* ilmenite-type LiNbO3(10-11) slab [R-3], film thickness 4.3 Å: PBE CBM depth below vacuum 3.92 eV [observed: LiNbO3 (R3c): electron affinity = 1.5 eV]
* CsCNS(100) slab [Pnma], film thickness 15.9 Å: r2SCAN surface energy 0.13 J m⁻²
* pyrochlore Pb2Ta2O7 [Fd-3m], N substituting for O (4-fold site), 1 in 28: PBE substitution energy E_sub 4.54 eV
* WN(10-10) slab [P6_3mc], film thickness 10.0 Å: PBE (remark: doubtful: it includes the strain energy of another functional's geometry) surface energy 1.03 J m⁻²
* β-ZrSi(001) slab, film thickness 9.4 Å: PBEsol surface energy 2.01 J m⁻²
* CuAlO2(100) slab [Pna2_1], film thickness 5.2 Å: PBEsol+U ionization energy 5.12 eV
* NaLi7HfO6 [P1]: PBE hole eff. mass (directional harmonic avg.) 2.420 m_0, ΔH_mix relative to Li8HfO6 (R-3) and Na8HfO6 (R-3) 37.04 meV atom⁻¹
* TiGeSi2N4O2 [P1]: SevenNet-l3i5 (machine-learned potential) formation energy from the elements -1.42 eV/atom
* LaRu2Si2 [I4/mmm]: r2SCAN unit-cell edge length a 4.230 angstrom, lattice parameter c 9.978 angstrom [observed: a = 4.22, c = 9.951 Å (diffraction)]
* GdYIn2O6 [Cm]: PBE average volume per atom 14.7 Å³ per atom
* fcc Ni(111) slab, film thickness 12.2 Å: PBE surface energy 1.91 J m⁻² [observed: Ni (fcc, Fm-3m): mean surface energy = 1.8 J/m²]
* monoclinic CoGe(100) slab, film thickness 17.4 Å: MACE-MPA-0 (machine-learned potential) surface energy 1.71 J m⁻²
* ordered Si0.5Ge0.5O2(010) slab [Cmmm], film thickness 15.5 Å: HSE06@PBE calculated bandgap energy 3.84 eV
* ilmenite-type LiAsO3 [R-3]: MACE-MPA-0 (machine-learned potential) formation energy from the elements -1.72 eV/atom
* ZrWC [P3m1], neutral Zr-on-W antisite, 27-atom cell, from the pure elements: r2SCAN formation enthalpy -0.72 eV
* L12 TaIr3(111) slab, film thickness 9.1 Å: optB88-vdW (remark: doubtful: it includes the strain energy of another functional's geometry) surface energy 3.11 J m⁻²
* KF [Fm-3m], (001) surface, 10.8 Å film: r2SCAN ionization energy 6.35 eV [observed: KF (Fm-3m): ionisation energy = 10.44 eV (photoelectric threshold)]
* TiFe [Pm-3m], Pt substituting for Fe, 1 in 16: LDA (remark: doubtful) DOS near E_F (about ±0.4 eV) 0.538 states/eV per atom
* ordered CdS0.5Se0.5 [P4/mmm], neutral vacant S site, supercell size: 32 atoms, reference: pure elements: PBEsol formation enthalpy 1.68 eV
* tolbachite (CuCl2), freestanding sheet, 1-layer-thick film: PBE maximum site-projected spin moment 0.510 μB
* Pt3Pd2(10-11) slab [R-3m], film thickness 4.8 Å: PBEsol surface energy 2.08 J m⁻²
* SrCl2 [Pnnm], (100) surface, 16.5 Å film: r2SCAN surface energy 0.29 J m⁻²
* ordered Hf0.5Ti0.5GeSi [F222], neutral C at an interstitial site, supercell size: 36 atoms, reference: pure elements: r²SCAN+SOC (remark: doubtful: it includes the strain energy of another functional's geometry) formation enthalpy 1.40 eV
* Al [I4/mmm]: RPBE average volume per atom 16.8 Å³ per atom [observed: Al (Fm-3m): volume = 16.60 Å³/atom (diffraction)]